Simulation summary

* MgLa2TiO6 in R-3: MACE-MPA-0+D3(BJ) (machine-learned potential) cell volume per atom 12.1 Å³ per atom [experimental value: MgLa2TiO6 (P21/c): volume 12.10 Å³/atom (diffraction)]